How well do first-principles methods describe NaAuF4 (I4/mcm)?

### Volume
| source | value | notes |
|---|---|---|
| DFT (LDA) | 12.64 Å³/atom | calculated |
| r2SCAN+rVV10 | 13.32 Å³/atom | calculated |
| PBE0 | 14.37 Å³/atom | calculated |
| r2SCAN+D3(BJ) | 13.44 Å³/atom | calculated |
| DFT (PBEsol) | 13.93 Å³/atom | calculated |
| DFT (r2SCAN) | 13.7 Å³/atom | calculated |
| PET-OMat-S (machine-learned potential) | 14.8 Å³/atom | calculated |
| SevenNet-l3i5 (machine-learned potential) | 14.84 Å³/atom | calculated |
| DFT (PBE) | 15.03 Å³/atom | calculated |
| PET-MAD-S 1.6 (machine-learned potential) | 13.71 Å³/atom | calculated |
| PBE+D3(BJ) | 14.46 Å³/atom | calculated |
| MS0 | 13.79 Å³/atom | calculated |
| hybrid DFT (HSE06) | 14.36 Å³/atom | calculated |
| measured | 13.90 Å³/atom | diffraction |

### Lattice constant a
| source | value | notes |
|---|---|---|
| DFT (PBE) | 5.798 Å | calculated |
| hybrid DFT (HSE06) | 5.717 Å | calculated |
| DFT (r2SCAN) | 5.585 Å | calculated |
| DFT (PBEsol) | 5.653 Å | calculated |
| measured | 5.64 Å | KBrF4 type, X-ray powder diffraction |

### Lattice constant c
| source | value | notes |
|---|---|---|
| DFT (PBEsol) | 10.46 Å | calculated |
| DFT (PBE) | 10.69 Å | calculated |
| DFT (r2SCAN) | 10.43 Å | calculated |
| hybrid DFT (HSE06) | 10.57 Å | calculated |
| measured | 10.49 Å | KBrF4 type, X-ray powder diffraction |

### Density
| source | value | notes |
|---|---|---|
| DFT (PBE) | 5.451 g/cm³ | calculated |
| DFT (r2SCAN) | 5.98 g/cm³ | calculated |
| r2SCAN+rVV10 | 6.15 g/cm³ | calculated |
| DFT (PBEsol) | 5.88 g/cm³ | calculated |
| hybrid DFT (HSE06) | 5.7 g/cm³ | calculated |
| PBE0 | 5.7 g/cm³ | calculated |
| measured | 5.88 g/cm³ | KBrF4 type, powder, X-ray density |